Simulation summary

Task: estimate the SCAN result for braunite Mn₇SiO₁₂.
Answer: V/N 10.4 Å³ per atom
Experiment gives it a volume of 10.19 Å³/atom (diffraction).

Q: What does r2SCAN+rVV10 give for IrO2 (P42/mnm)?
A: The local spin moment on Ir is 0.00 Bohr magnetons.

Task: estimate the r2SCAN meta-GGA result for Heusler Ni₂NbGa.
Answer: cohesive energy 4.98 eV/atom

Task: estimate the DFT-LDA result for CaGa2O4 (Pna21).
Answer: cell length a 10.210 Å, lattice parameter b 7.571 Å and unit cell dimension c 9.004 Å
In experiments on it, a = 10.189, b = 7.725, c = 9.032 Å (diffraction, on the paper's own axes).

Q: What does r2SCAN+U give for palladium cobaltate delafossite?
A: The bulk modulus is 228 GPa.
Experimentally, it has a bulk modulus of 224 GPa (3-layer polytype, powder, high-pressure XRD to 10 GPa).

Q: What does r2SCAN-L give for bismuth telluroiodide (P3m1, #156) (remark: without LO-TO splitting)?
A: The maximum zone-center phonon frequency (no LO-TO splitting) is 148 cm⁻¹.
Experiment gives it a highest zone-centre phonon of 150 cm⁻¹ (trigonal layered ambient-pressure phase, single crystal, polarised Raman spectroscopy).

Task: estimate the revTPSS result for rhombohedral cesium germanium bromide.
Answer: E_form -1.17 eV/atom

Task: estimate the vdW-DF2 result for Zn2In2S5 (R3m).
Answer: cell length a 4.019 Å and unit cell dimension c 47.543 Å
In experiments on it, a = 3.85, c = 46.27 Å (IIIa, 300 K).